Calculated properties

Calculations on GaIrRuCr in R3m, No. 160 (+2% uniaxial strain along [1-100]) with PBEsol (remark: doubtful: the average over energy may be far from the value at the Fermi level itself, and can even change the other way) yield a density of electronic states g(E) within roughly 0.4 eV on either side of the Fermi level of 0.531 states/eV per atom.
With r2SCAN, we obtain for Be2HgZnTeSe3 in Cm (+1.6% biaxial strain in the (001) plane) a cell length a of 28.07 angstrom, a unit-cell parameter b of 4.041 angstrom, a cell parameter along the c axis of 6.808 angstrom, a mass density of 5.779 g/cm^3, an average distance from each atom to its closest neighbor of 2.403 angstrom and a shortest bond length from Be to its first coordination sphere of 2.266 angstrom.
With PET-OMAD-S (machine-learned potential), we obtain for CsCl-type CsBr (-2.4% biaxial strain in the (110) plane, other dimensions held) a strain-induced change in total energy of 5.579 meV atom⁻¹ and an avg. in-plane stress (+ = tension) of -1.054 GPa.
With HSE06+D3(BJ), we obtain for PtSnTi₂S₈ in P2/m, No. 10 (+0.5% biaxial strain in the (001) plane) a calculated VBM–CBM gap of 0.49 eV.
With rev-vdW-DF2, we obtain for Ta2Sn3Se10 in P-3m1 a V/N of 24.5 Å³/atom.
Calculations on rock-salt ScN in Fm-3m with MACE-MPA-0 (machine-learned potential) (remark: without LO-TO splitting) yield a highest phonon wavenumber at q = 0 (without LO–TO splitting) of 288 cm-1. Experiment gives ScN (Fm-3m) a highest zone-centre phonon of 340.7 cm⁻¹ (film, spectroscopic ellipsometry).
With PBEsol, we obtain for Nb2B3 in Cmcm a V/N of 9.9 Å³/atom.
Calculations on S in P3₂21, No. 154 (at 1.5 GPa) with r2SCAN+D3(BJ) yield a directional harmonic mean hole mass ⟨1/m_h*⟩⁻¹ of 1.275 m₀.